First-principles data

We ran PET-OMAD-S+D3(BJ) (machine-learned potential) on AgSbCl4 (space group C2/m) (+3% biaxial strain in the (100) plane) and found that its volume is 25.2 Å³/atom. When cubic Tl2SiF6 (space group Fm-3m, #225) is calculated with PET-OMAD-S (machine-learned potential), the volume is 16.6 Å³/atom. When trigonal Sn2PtS5Se (space group P3m1, #156) (-1% uniaxial strain along [0001]) is calculated with PBE+D3(BJ), the volume is 21.0 Å³/atom. We ran GGA-PBEsol on cubic Sr2HfGeO6 (space group Fm-3m, #225) (at 5 GPa) and found that its volume is 12.0 Å³/atom. We ran GGA-PBEsol on hexagonal NbReSi (space group P-62m, #189) and found that its volume is 14.7 Å³/atom. When tetragonal IrCu3 (space group I4/mmm, #139) is calculated with GGA-PBE, the volume is 12.7 Å³/atom. We ran MACE-MPA-0 (machine-learned potential) on orthorhombic Cd2HgTe3 (space group C222, #21) and found that its volume is 36.9 Å³/atom. When orthorhombic RuVO4 (space group Cmmm, #65) (-1% biaxial strain in the (001) plane) is calculated with SevenNet-0 (machine-learned potential) (remark: doubtful: it relaxed to a cell whose proportions differ from the given one's by over 8%), the volume is 10.5 Å³/atom. As measured, unstrained SnSe (Fm-3m) has a volume of 27.27 Å³/atom (diffraction). When orthorhombic SnSe (space group Cmcm, #63) (-1.5% uniaxial strain along [100]) is calculated with rVV10, the volume is 28.0 Å³/atom. When GeSi3 (space group R3m) is calculated with WC, the volume is 20.7 Å³/atom. When monoclinic TiSi2O6 (space group C2, #5) (+2% uniaxial strain along [010]) is calculated with r²SCAN, the volume is 14.6 Å³/atom. In experiments on AlSb (F-43m), the volume is 28.86 Å³/atom (diffraction). We ran PET-OMAD-S (machine-learned potential) on wurtzite AlSb and found that its volume is 29.1 Å³/atom.